Computed values

PET-OMat-S (machine-learned potential) run on MgCd2Zn2O5 (Cm, No. 8) finished: bulk modulus = 108 GPa
PET-OMAD-S (machine-learned potential) run on BaZrN2 (R-3m, No. 166) finished: bulk modulus = 141 GPa
rVV10 run on C9H3Br2NO2S (C2/c, No. 15) finished: bulk modulus = 14 GPa
MACE-MPA-0 (machine-learned potential) run on HfOs4Zn2Ge (P4/mmm, No. 123) finished: bulk modulus = 246 GPa
PET-OMat-S (machine-learned potential) run on Co3PdMn2 (Amm2) finished: bulk modulus = 201 GPa
r²SCAN run on MoFeIr2 (P4/mmm) finished: bulk modulus = 340 GPa
PET-OMat-S (machine-learned potential) run on LiBa2CuSb2 (P-6m2, No. 187) finished: bulk modulus = 37 GPa
LDA run on NaCl-type PuAs finished: bulk modulus = 90 GPa [observed: bulk modulus 69 GPa]
MACE-MPA-0 (machine-learned potential) run on LiMgNiPb (F-43m, No. 216) finished: bulk modulus = 60 GPa
EAM (force field) run on FeNi7 (P-6m2, No. 187) finished: bulk modulus = 151 GPa
PBEsol run on ZrPt3 (I4/mmm, No. 139), in the ZrAl3 lattice finished: bulk modulus = 164 GPa
PBEsol run on Ca7Bi3O2 (I4/mmm) finished: bulk modulus = 44 GPa
PET-MAD-S 1.6+D3(BJ) (machine-learned potential) run on Ag2AlGaSe4 (I-4, No. 82) finished: bulk modulus = 56 GPa
MACE-MPA-0 (machine-learned potential) run on TaVCo6 (Pmm2, No. 25) finished: bulk modulus = 215 GPa
r²SCAN run on Cd6SSeTe4 (Cm, No. 8) finished: bulk modulus = 27 GPa
LDA run on CsCaBi (P4/nmm), at 3 GPa finished: bulk modulus = 33 GPa
PBEsol run on KZnInCl6 (P312, No. 149) finished: bulk modulus = 20 GPa
PBEsol run on Sr3GeH2 (Cmcm) finished: bulk modulus = 30 GPa
SevenNet-0 (machine-learned potential) run on CaCoAgSi2 (I-4m2, No. 119) finished: bulk modulus = 88 GPa
r²SCAN run on MnNi5Zn6 (Immm, No. 71) finished: bulk modulus = 153 GPa
PBEsol run on Ta5Mn4Ir (P4/mmm, No. 123) finished: bulk modulus = 264 GPa
PET-OMat-S+D3(BJ) (machine-learned potential) run on CO2 (Pa-3) finished: bulk modulus = 7 GPa [observed: bulk modulus 8 GPa (from measured speeds of sound)]
PET-MAD-S 1.6 (machine-learned potential) run on BaGaGeF (P4/nmm, No. 129) finished: bulk modulus = 44 GPa
PET-MAD-S 1.6 (machine-learned potential) run on In3AlGa2P3Sb3 (P31m, No. 157), in the In3AlGa2As3Sb3 lattice finished: bulk modulus = 45 GPa